C12H8O2S (P21): calculated and measured properties

Volume
- experiment: 11.09 Å³/atom (123 K, diffraction)
- calculated, r²SCAN+rVV10: 10.39 Å³/atom